DFT results

Task: estimate the PBE result for Zr substituting for In in YInN2 (P4/mmm) (1 in 8).
Answer: substitution energy E_sub -4.36 eV

Q: What does rSCAN give for the wurtzite AlP(11-20) surface (3.9 Å thick film)?
A: The VBM depth below vacuum is 6.27 eV.

Task: estimate the EAM (force field) result for fcc Co.
Answer: volume 11.3 Å^3/atom
When Co (Fm-3m) is measured, the volume is 11.13 Å³/atom (diffraction).

Task: estimate the PBEsol result for rock-salt ZnO (Fm-3m).
Answer: formation energy per atom -1.36 eV per atom
Measurements on ZnO (P63mc) find a formation enthalpy of -85 kcal/mol, or -1.84 eV/atom (298 K).

Q: What does PBE+D3(BJ) give for a sheet of WMoTe4 (Pm) (2 layers)?
A: The cleavage energy is 0.59 J m-2.

Task: estimate the PBEsol result for BaCdAs2O7 (#2).
Answer: formation energy per atom -1.73 eV per atom

Task: estimate the PBE result for a (001)-oriented film of CoAl6 (thickness ~13 Å, Cu replacing the outermost Al atoms).
Answer: mean nearest-neighbour distance 2.488 Å, thickness between the outermost atoms 11.81 Å and first-neighbor distance from a substitutional site to the film's host atoms 2.469 Å

Q: What does PBEsol give for SnGeSe3S (#1)?
A: The average distance d_avg from Se to the 2 nearest atoms is 2.461 Å.

Q: What does PBE give for the (110) surface of GaPO4 (C2221) (9.7 Å film)?
A: The calculated E_g is 4.09 eV.
In the lab, bulk GaPO4 (P3121) shows a band gap of 7.1 eV.

Q: What does PBE give for CoPt2Ni3 (#12)?
A: The smallest interatomic separation is 2.550 Å.

Q: What does r²SCAN give for Al incorporated on the Zn sublattice in schafarzikite-type ZnSb2O4 (1 out of 4) (remark: doubtful)?
A: The M_tot per cell is 0.278 Bohr magnetons and the largest atomic spin magnetic moment is 0.005 Bohr magnetons.

Q: What does PBEsol give for InGaP2 (R3m)?
A: The calculated largest gap near E_F is 0.740 eV and the calculated energy separation between the highest filled and lowest empty states is 0.740 eV.
Measurements on Ga0.5In0.5P (alloy, F-43m) find a band gap of 1.85 eV (direct).

Q: What does PBEsol give for a neutral Si-site vacancy (next to 4 Si) in Si5Ge3 (#215) (32-atom supercell)?
A: The mean outward displacement of first-shell atoms from the defect site is -0.250 Å and the maximum atomic displacement in the host lattice is 0.250 Å.

Q: What does PBEsol give for the KFeCl3(001) surface (#62) (14.2 Å thick film)?
A: The VBM depth below vacuum is 4.06 eV.

Q: What does PBEsol+D3(BJ) give for the (11-20) surface of In2PSb (R3m) (4.4 Å film)?
A: The calculated direct gap E_g,dir is 1.702 eV.

Task: estimate the PBEsol result for Ga incorporated on the Au sublattice in FeSi-type AuBe (1 out of 16).
Answer: DOS near E_F (about ±0.4 eV) 0.136 states/eV per atom

Task: estimate the PBE+D3(BJ) result for a (001)-oriented film of Cu (thickness ≈ 11 Å) (remark: doubtful).
Answer: DOS near E_F (about ±0.2 eV) 0.290 states/eV per atom

Q: What does PBEsol give for pyrite-type PdSe2?
A: The volume is 19.4 Å^3/atom.
Experimentally, PdSe2 (Pbca) has a volume of 21.20 Å³/atom (diffraction).

Task: estimate the HSE06@PBE result for the MgZnO2(11-20) surface (#156) (6.5 Å thick film).
Answer: calculated E_g 4.00 eV
Experiment gives Mg0.5Zn0.5O (alloy) a band gap of 4.5 eV (film).

Task: estimate the PET-OMat-S (machine-learned potential) result for Si substituting for Al in Mg2AlNbO6 (R3) (1 in 4).
Answer: substitution energy E_sub 1.37 eV

Task: estimate the PBEsol result for a neutral Hf-site vacancy in TiHf2Si6 (#21) (36-atom supercell).
Answer: mean outward displacement of first-shell atoms from the defect site -0.052 Å and maximum atomic displacement in the host lattice 0.152 Å

Q: What does r²SCAN give for Al3GaP4 (Pm)?
A: The crystal density is 2.780 g/cm^3, the mean nearest-neighbour distance is 2.367 Å, the cell parameter a is 6.351 Å, the lattice parameter b is 3.863 Å, the unit-cell edge length c is 6.684 Å and the conventional unit-cell parameter β is 90.02 deg.

Q: What does PBE give for a neutral Mo-site vacancy in MoGeSi (#107) (27-atom supercell)?
A: The mean outward displacement of first-shell atoms from the defect site is -0.017 Å and the maximum atomic displacement in the host lattice is 0.111 Å.

Task: estimate the PBE result for a neutral Sc-site vacancy (site 2 of 2) in Sc3Al2N5 (#166) (40-atom supercell) (remark: doubtful: the moment doesn't fit the electron count, so bands are partly filled on this k-mesh).
Answer: M_tot per cell 1.15 Bohr magnetons and largest atomic spin magnetic moment 0.180 Bohr magnetons

Q: What does PBE give for the wurtzite InN(11-20) surface (9.0 Å thick film)?
A: The mean nearest-neighbour distance is 2.135 Å, the extent of the slab's atomic coordinates along the surface normal is 7.233 Å and the smallest interatomic separation is 2.078 Å.

Task: estimate the PBE result for the NbWO4(010) surface (#65) (7.1 Å thick film).
Answer: E_surf 0.97 J m-2

Task: estimate the PBEsol result for a neutral In-on-Al antisite (site 2 of 3) in In2Al3As5 (Cm) (30-atom cell, from the pure elements) (remark: doubtful).
Answer: ΔE_f 0.42 eV

Q: What does AM05 give for a neutral Zn-site vacancy in ZnV2O6 (#5) (36-site supercell, all Δμ = 0 relative to the elemental phases) (remark: doubtful: it includes the strain energy of another functional's geometry)?
A: The ΔE_f is 6.17 eV.

Q: What does HSE06@PBE give for a neutral O interstitial in SnGe2SiO8 (C2/m) (36-atom cell)?
A: The calculated largest gap near E_F is 3.969 eV and the calculated energy separation between the highest filled and lowest empty states is 3.969 eV.

Q: What does PBEsol give for the Cd3SSeTe(100) surface (#44) (8.9 Å thick film) (remark: doubtful: it includes the strain energy of another functional's geometry)?
A: The E_surf is 0.30 J m-2.

Task: estimate the r2SCAN+rVV10 result for the TiNiSi2(100) surface (#31) (3.8 Å thick film) (remark: doubtful: it includes the strain energy of another functional's geometry).
Answer: E_surf 1.76 J m-2

Task: estimate the HSEsol result for a neutral Se vacancy (site 1 of 3) in Pb4SnSe5 (C2/m) (30-atom cell).
Answer: calculated largest gap near E_F 0.211 eV and calculated energy separation between the highest filled and lowest empty states 0.211 eV